1. Hf2Ti2NbN5 [R3m], +1% equibiaxial strain in (0001): GGA-PBE volume 11 Å³ per atom
2. Ni4Cu3In7 [P3m1], under 10 GPa pressure: PET-OMat-S (machine-learned potential) volume 17 Å³ per atom
3. TiMoS2Te2 [P-6m2]: rev-vdW-DF2 volume 21 Å³ per atom
4. ScRuFe2O6 [R3]: GGA-PBEsol volume 10 Å³ per atom
5. BaMn4O8 [R-3m]: WC volume 13 Å³ per atom
6. Y3TlZnP4 [P-43m], at 1 GPa: r²SCAN volume 30 Å³ per atom
7. CaSb2O6 [Fm-3m]: SevenNet-0 (machine-learned potential) volume 14 Å³ per atom [experiment: CaSb2O6 (P-31m): volume = 13.27 Å³/atom (294 K, diffraction)]
8. HfZrN2 [P2/m]: GGA-PBE volume 12 Å³ per atom
9. PtPd5Ge2Si [Pm], +2% uniaxial strain along [100]: PET-OMat-S (machine-learned potential) volume 15 Å³ per atom
10. SnSiGe2 [Cm], +1% equibiaxial strain in (001): GFN1-xTB (tight binding) volume 25 Å³ per atom
11. PbCaZrNbO6 [F-43m]: GGA-PBE volume 14 Å³ per atom
12. Fe3Co2Cu7 [P-4m2], under 16 GPa pressure: GGA-PBEsol volume 11 Å³ per atom
13. Sn2Si5C2Ge5 [R3m], [0001] axis strained uniaxially by -2%: GGA-PBE volume 20 Å³ per atom
14. HfWCN [P3m1], [0001] axis strained uniaxially by +0.5%: PET-OMAD-S (machine-learned potential) volume 11 Å³ per atom
15. PdSe2 [Pa-3]: rev-vdW-DF2 volume 20 Å³ per atom [experiment: PdSe2 (Pbca): volume = 21.20 Å³/atom (diffraction)]
16. metacinnabar (HgS): TPSS volume 27 Å³ per atom [experiment: volume = 25.05 Å³/atom (diffraction)]
17. Sn3GeSe8 [P2/m]: PBE+D3(BJ) volume 25 Å³ per atom
18. FeSiAs [F-43m]: GGA-PBE volume 15 Å³ per atom
19. Si2GeO6 [C2], +1% uniaxial strain along [010]: rigid-ion Morse (force field) volume 14 Å³ per atom
20. CoPt3Si4 [Pm], +1.5% equibiaxial strain in (001): r²SCAN volume 14 Å³ per atom
21. TiRuO3 [R3c], [0001] axis strained uniaxially by +2%: GGA-PBEsol volume 10 Å³ per atom
22. WNb3 [P4/mmm]: GGA-PBEsol volume 17 Å³ per atom
23. HfTi5N6 [P-1]: MACE-MPA-0 (machine-learned potential) volume 10 Å³ per atom
24. FeNiCdZn [Pmm2], -2.4% equibiaxial strain in (001): GGA-PBE volume 14 Å³ per atom
25. orthorhombic SiS2: PBE+D3(BJ) volume 24 Å³ per atom [experiment: volume = 24.96 Å³/atom (diffraction)]
26. Zr3TiO8 [C222], -1.5% biaxial strain in the (100) plane: rigid-ion Morse (force field) volume 13 Å³ per atom
27. PbTe [Pm-3m]: GFN1-xTB (tight binding) volume 25 Å³ per atom [experiment: PbTe (Fm-3m): volume = 33.61 Å³/atom (298 K, diffraction)]
28. SnSi4C5 [I-4m2], -0.75% equibiaxial strain in (001): GGA-PBE volume 11 Å³ per atom
29. Cd4SSeTe2 [R3m]: GGA-PBEsol volume 30 Å³ per atom
30. SiC [P-6m2]: GGA-PBE volume 9 Å³ per atom [experiment: SiC (R3m): volume = 10.33 Å³/atom (diffraction)]
31. 2H-AgInO2 [P63/mmc]: GGA-PBE volume 15 Å³ per atom [experiment: AgInO2 (R-3m): volume = 14.63 Å³/atom (diffraction)]
32. AgBiO2 [P4mm], at 1.5 GPa: GGA-PBEsol volume 15 Å³ per atom